Cd4PbTe5 (R-3m) was studied in DFT-LDA (remark: doubtful), where its density of states within about 0.2 eV of the Fermi energy equals 0.347 states/eV per atom.
germanium tetrabromide (I-42m, no. 121) (under an applied pressure of 1.5 GPa) was studied in r²SCAN+D3(BJ), where its volume per atom equals 30.1 Å3/atom. Experiment gives GeBr4 (P21/c) at ambient pressure a volume of 34.68 Å³/atom (93 K, diffraction).
Within BEEF-vdW, ZnCsP (P-6m2, no. 187) (remark: without LO-TO splitting) is found to have a highest Γ-point phonon frequency of 284 cm^-1.
Within HSE06 hybrid DFT, Zn2Cd5Se7 (R3m, no. 160) is found to have a computed smallest direct gap of 1.574 eV.
Within DFT (PBEsol), Al7Ti2Pt5 (Cmmm, no. 65) is found to have a density of states within about 0.4 eV of the Fermi energy of 0.449 states/eV per atom.
GaAlIn2ScN5 (Cm, no. 8) was studied in r²SCAN+D3(BJ)-ATM+SOC, where its volume per atom equals 13.2 Å3/atom.
Zr2FeN (P63/mmc) was studied in PBEsol+SOC, where its net spin moment equals 0.20 μ_B/atom.
HgLi2GeS2Se2 (Fmm2, no. 42) (at the lattice parameters of Li2HgSiS2Se2) was studied in HSE06 hybrid DFT, where its computed band gap equals 2.23 eV.
GaAlSSe2 (P1, no. 1) was studied in PBEsol0, where its computed band gap equals 3.58 eV.
Ni2PdSi2 (I4/mmm, no. 139) was studied in DFT-LDA (remark: doubtful: it includes the strain energy of another functional's geometry), where its E_form equals -0.34 eV per atom.
WNbCN (Pm, no. 6) was studied in DFT (PBEsol), where its computed band gap equals 0.00 eV.
Within HSE06 hybrid DFT, chalcopyrite-type CuPN2 (uniaxial strain ∥ [001]: -1.6%) is found to have a volume per atom of 9.5 Å3/atom.
Within r2SCAN meta-GGA, HfBaSb2O8 (C2/m, no. 12) (biaxial ε_∥ = -0.75%, (001) plane) is found to have an energy relative to the unstrained structure of 0.786 meV atom⁻¹ and a direction-averaged in-plane stress σ_ip (positive for tension) of -0.774 GPa.
In2GaP3 (Immm) (on the lattice of In2GaAs3) was studied in MS-PBEl, where its density of states within about 0.2 eV of the Fermi energy equals 0.602 states/eV per atom.
Within DFT (PBEsol), CdPdCs2Br6 (I4/mmm, no. 139) is found to have a computed smallest direct gap of 0.650 eV.
Ni12CoMn3 (P4/mmm, no. 123) was studied in SevenNet-0 (machine-learned potential), where its elastic stiffness c44 equals 77.67 GPa, its Poisson's ratio (Voigt–Reuss–Hill average) equals 0.347, its polycrystalline P-wave velocity equals 5.486 km/s, its transverse sound velocity v_t of the polycrystalline aggregate equals 2.654 km/s and its elastic Debye temperature θ_D equals 397.3 K.
Within SOGGA11, VRb2FrTe4 (I-42m, no. 121) (at the lattice parameters of FrRb2TaTe4) is found to have a hole eff. mass (directional harmonic avg.) of 1.997 m_0.
Ta3W2Nb3 (Imm2) was studied in MVS, where its density of states within about 0.2 eV of the Fermi energy equals 1.004 states/eV per atom.
Within M11, ScGe2SbTe5 (P3m1, no. 156) (biaxial ε_∥ = -1%, (0001) plane) is found to have a computed band gap of 3.80 eV.
Within HISS, tetragonal PbTiO3 (P4mm) (+0.75% shear strain between [110] and [001]) (remark: doubtful: the differences between the cells may be largely numerical noise or rounding) is found to have a computed band gap of 3.81 eV.
Within r2SCAN meta-GGA, NiMn7 (I4/mmm, no. 139) (remark: not the ground state; doubtful) is found to have a density of states within about 0.2 eV of the Fermi energy of 1.248 states/eV per atom.
Within r2SCAN meta-GGA, Sb3Al5PAs7 (Pm, no. 6) is found to have an average distance from the Sb site to its 4 nearest neighbors of 2.785 Å.
Within HSE06 hybrid DFT, SbBS (R-3m) is found to have a density of states within about 0.2 eV of the Fermi energy of 0.104 states/eV per atom.
Within DFT (PBEsol), Heusler AlRu2Ti is found to have an elastic stiffness c44 of 102.1 GPa, a Poisson's ratio (Voigt–Reuss–Hill average) of 0.308, a polycrystalline P-wave velocity of 6.566 km/s, a transverse sound velocity v_t of the polycrystalline aggregate of 3.458 km/s and an elastic Debye temperature θ_D of 481.4 K.